DFT results

| Crystal | Space group | Functional | Remark | Formation enthalpy [eV per atom] | measured |
|---|---|---|---|---|---|
| Ga₇Te₁₀ | R32 | optB86b-vdW | doubtful: it includes the strain energy of another functional's geometry | -0.3 | formation enthalpy = -958 kJ/mol (relying on a tabulated enthalpy of Ga₂Te₃, at 298 K, by the electromotive force method) |